Computed values

When a 2D sheet of PtSSe3Sn [Pm] (layer number N = 1) is calculated with PBE (remark: doubtful), the IP is 5.3 eV.

When a 2D sheet of BiI6Sb is calculated with r2SCAN, the conduction band minimum below the vacuum level is 3.9 eV.

When corundum-type diindium trisulfide (0001) (t_film = 8.8 Å) is calculated with HSE06+D3(BJ), the calculated energy gap is 2.7 eV. Experiment gives bulk In2S3 (β, I41/amd) a band gap of 2.1 eV (indirect).

We ran PBEsol on CGe3Si3Sn (010) [Cm] (t_film = 7.7 Å) and found that its work function φ is 4.7 eV.

We ran PBE on As substituting for Se (site 2 of 2) in Cu2In2SSe3 [C2] (8.33% As) and found that its lattice parameter along the a axis is 13.03 angstrom, its cell length b is 5.767 angstrom, its cell length c is 5.778 angstrom, its mean dopant–neighbour distance over the 4 closest atoms is 2.500 angstrom and its relative change in volume per atom is 0.051 %.

When Co2Fe2Ni [Imm2] is calculated with EAM (force field), the atomic volume is 11 Å3/atom.

When B2 AlNi is calculated with PET-OMat-S (machine-learned potential), the atomic volume is 12 Å3/atom. As measured, AlNi (Pm-3m) has a volume of 11.96 Å³/atom (diffraction).

We ran PBEsol on HfO4V (100) [Cmmm] (t_film = 6.5 Å) and found that its largest on-site spin moment is 1.019 Bohr magnetons.